Simulation summary

NaPuCO5 in P6_3/mmc by LDA+U => largest single-site spin moment (m_max) 2.383 μB
FeCuP2O6 in R3 by DFT-PBEsol => largest single-site spin moment (m_max) 3.741 μB
Ba3MnSb2O6 in P-3m1, at a pressure of 9 GPa by DFT-HSE06 => largest single-site spin moment (m_max) 4.408 μB
NiWO4 in P2/c, +2% biaxial strain in the (010) plane, other dimensions held by DFT-PBEsol => largest single-site spin moment (m_max) 1.528 μB, median optical transition energy 3.748 eV, energy difference ΔE with respect to the unstrained lattice 9.422 meV per atom, mean biaxial stress (tension positive) 7.392 GPa; vs experiment: NiWO4 (P2/c): ordered moment 2.25 μB (for Ni, by neutron diffraction, on a single crystal)
BaMnOsO6 in P312, -1.5% biaxial strain in the (0001) plane by DFT-PBEsol => largest single-site spin moment (m_max) 2.383 μB
BaLaFeNbO6 in I-4 by DFT-HSE06 => largest single-site spin moment (m_max) 3.823 μB
Rb3CrO4 in I-42m by MGGAC => largest single-site spin moment (m_max) 0.942 μB
Cr4SnS8 in F-43m, ↑↑ spin arrangement by DFT-PBEsol => largest single-site spin moment (m_max) 2.776 μB, DOS within ~0.4 eV of E_F 0.316 states/eV per atom, spin polarization near the Fermi level 67.12 %
Ti2Nb2CrN5 in R-3m, R-3m order with 43% unlike pairs by DFT-HSE06 => largest single-site spin moment (m_max) 2.481 μB
LiMgLa2Co2Si4 in C222 by HSEsol => largest single-site spin moment (m_max) 1.850 μB
Rb3RhO4 in I4/mmm by DFT-HSE06 => largest single-site spin moment (m_max) 0.918 μB
TiHf2VO8 in C222, (100) in-plane biaxial strain of +1% by DFT-HSE06 => largest single-site spin moment (m_max) 0.877 μB